First-principles data

Task: estimate the r²SCAN+rVV10 result for NbCdBr6 (space group P312).
Answer: volume per atom 30.1 Å3/atom

Q: What does r²SCAN+rVV10 give for BiLaI6 (space group P-6)?
A: The volume per atom is 40.8 Å3/atom.

Task: estimate the optB86b-vdW result for YOCl (space group Pmmn).
Answer: mass per unit volume 3.55 g/cm^3 and energy relative to competing phases 82 meV atom⁻¹

Q: What does r²SCANh give for BaGe2SeS4 (space group C2)?
A: The calculated Eg^dir is 3.58 eV, the mass per unit volume is 3.88 g/cm^3 and the energy relative to competing phases is 44 meV atom⁻¹.

Task: estimate the r²SCAN+rVV10 result for NbNS (space group R-3m).
Answer: mass per unit volume 4.99 g/cm^3, energy relative to competing phases -38 meV atom⁻¹ and atomization energy per atom 6.04 eV per atom

Task: estimate the DFT (PBE) result for IrMn3Si (space group P2_13).
Answer: net magnetization 0.49 μB per atom

Q: What does a learned potential, which relaxed it where DFT didn't give for Ni2La2Sr2O7 (space group P-1)?
A: The MLIP-relaxed volume is 13.68 Å3/atom, the formation energy ΔEf predicted by a machine-learned interatomic potential (MLIP) for its own relaxed structure is -2.709 eV per atom and the MLIP hull distance at the MLIP-optimized geometry is 78 meV atom⁻¹.

Q: What does r2SCAN meta-GGA give for Mn2Ce3N6 (space group I4/mmm)?
A: The formation energy from the elements is -1.32 eV per atom.

Q: What does r²SCAN+D4 give for P2NCl7 (space group C2/c)?
A: The formation energy from the elements is -0.76 eV per atom.

In the lab, HfSiTe (P4/nmm) shows a volume of 21.84 Å³/atom (diffraction).
Q: What does r²SCAN+rVV10 give for HfSiTe (space group P4/nmm)?
A: The volume per atom is 22.1 Å3/atom.

Task: estimate the r²SCAN+rVV10 result for Bi2Au3K3 (space group R-3m).
Answer: shear modulus 12 GPa and elastic modulus 30.9 GPa

Task: estimate the r²SCAN+rVV10 result for Dy3ZnC (space group Pm-3m).
Answer: mass per unit volume 8.22 g/cm^3 and Fermi-level density of states 0.48 per eV per atom

Measurements on AlLuO3 (perovskite, Pnma) find a density of 8.34 g/cm³ (single crystal).
Task: estimate the r2SCAN meta-GGA result for AlLuO3 (space group Cmcm).
Answer: mass per unit volume 8.43 g/cm^3, energy relative to competing phases 106 meV atom⁻¹ and atomization energy per atom 6.77 eV per atom

Q: What does r²SCAN+U give for Mn4F11 (space group P-1)?
A: The maximum atomic magnetic moment μ_max is 3.68 μB, the saturation magnetic polarisation Js is 0.00 T and the magnetic energy difference ΔE = E_other − EFM (lowest-energy other order) is -1.5 meV per magnetic atom.

Task: estimate the HSE06 hybrid DFT result for Y2CsF7 (space group Cmmm).
Answer: net magnetization 0.00 μB per atom

Task: estimate the r²SCAN+U result for VFeCu2O4 (space group P2/m).
Answer: maximum atomic magnetic moment μ_max 3.96 μB, saturation magnetic polarisation Js 0.39 T and magnetic energy difference ΔE = E_other − EFM (lowest-energy other order) -31 meV per magnetic atom

Q: What does r²SCAN+U give for Mn2CuF6 (space group Cmmm)?
A: The calculated band gap Eg is 0.00 eV.

Task: estimate the HSE06+D3 result for CuHgSeI (space group P212121).
Answer: calculated band gap Eg 1.75 eV

Task: estimate the r2SCAN meta-GGA result for Tl3NaSe4 (space group P4/nbm).
Answer: net magnetization 0.00 μB per atom

In experiments on BiBaO2I (Cmcm), the volume is 24.69 Å³/atom (diffraction).
Task: estimate the r²SCANh result for BiBaO2I (space group Cmcm).
Answer: volume per atom 25.4 Å3/atom

Task: estimate the DFT (PBE) result for Ta4WReB4 (space group P4/m).
Answer: formation energy from the elements -0.69 eV per atom

Q: What does DFT (PBE) give for PtLi2 (space group P6/mmm)?
A: The formation energy from the elements is -0.54 eV per atom.

Q: What does r2SCAN meta-GGA give for AcMnGe (space group I41md)?
A: The maximum atomic magnetic moment μ_max is 3.93 μB, the saturation magnetic polarisation Js is 0.00 T and the magnetic energy difference ΔE = E_other − EFM (lowest-energy other order) is -10 meV per magnetic atom.

Q: What does DFT (PBE) give for VTiSi (space group P4/nmm)?
A: The mass per unit volume is 4.83 g/cm^3, the energy relative to competing phases is -2 meV atom⁻¹, the atomization energy per atom is 5.75 eV per atom and the Fermi-level density of states is 0.57 per eV per atom.

Task: estimate the HSEsol result for AgNaS (space group Pnma).
Answer: net magnetization 0.00 μB per atom

Q: What does r²SCAN+rVV10 give for PtMn3N (space group P4/nmm)?
A: The maximum atomic magnetic moment μ_max is 3.94 μB, the saturation magnetic polarisation Js is 0.00 T, the modulus of the electron spin polarization P(EF) is 0.0 % and the magnetic energy difference ΔE = E_other − EFM (lowest-energy other order) is -247 meV per magnetic atom.

Task: estimate the HSE06 hybrid DFT result for AgInAt4 (space group I-4).
Answer: calculated Eg^dir 2.40 eV, mass per unit volume 5.86 g/cm^3 and energy relative to competing phases -28 meV atom⁻¹

Task: estimate the r2SCAN meta-GGA result for La2Ir5PbB2 (space group P4/mbm).
Answer: mass per unit volume 14.75 g/cm^3, energy relative to competing phases 217 meV atom⁻¹, atomization energy per atom 6.35 eV per atom and Fermi-level density of states 0.28 per eV per atom

Task: estimate the r2SCAN meta-GGA result for CoMgNaH4 (space group I4mm).
Answer: mass per unit volume 2.84 g/cm^3, energy relative to competing phases 83 meV atom⁻¹ and atomization energy per atom 2.61 eV per atom

Task: estimate the r2SCAN meta-GGA result for CrB2O4 (space group P2_1/c).
Answer: calculated band gap Eg 2.35 eV

Measurements on Np3Te4 (I-43d) find a volume of 29.71 Å³/atom (diffraction).
Task: estimate the r²SCAN+rVV10 result for Np3Te4 (space group I-43d).
Answer: volume per atom 30.1 Å3/atom

Task: estimate the r2SCAN meta-GGA result for Zr3Ti3B2S4 (space group P-6m2).
Answer: net magnetization 0.00 μB per atom